DFT results

At the GGA-PBEsol level, AlCu2Au (P2_1/m) shows a near-Fermi-level density of states (DOS, window half-width ≈ 0.2 eV) of 0.269 states/eV per atom and a structural energy difference relative to the P4/mmm form of 29.22 meV per atom. At the PET-MAD-S 1.6 (machine-learned potential) level, Ir3Si (I4/mcm) (-3% biaxial strain in the (110) plane) shows an average volume per atom of 13.2 Å3/atom. At the HSE06@PBE level, vacancy-ordered double perovskite SnRb2Cl6 shows a theoretical direct band gap of 3.866 eV. Measurements on it find an optical gap of 4.42 eV (powder, diffuse reflectance). According to HSE, B4BiAsSb2 (Amm2) has a theoretical direct band gap of 1.040 eV. At the GGA-PBEsol level, Pt6Cu2Zn (Fmmm) shows a Debye temperature derived from elastic moduli of 288.8 K. According to r²SCAN, Ag3Cd (P6_3/mmc) (on the lattice of PdAg3) has a near-Fermi-level density of states (DOS, window half-width ≈ 0.2 eV) of 0.233 states/eV per atom. At the AM05 level, AlBaBr6 (Fm-3m) shows a near-Fermi-level density of states (DOS, window half-width ≈ 0.2 eV) of 1.347 states/eV per atom. At the AK13 level, BaKP (F-43m) (+1.2% biaxial strain in the (110) plane) (remark: doubtful) shows a hole effective mass mh* harmonically averaged over directions of 1.933 m_0.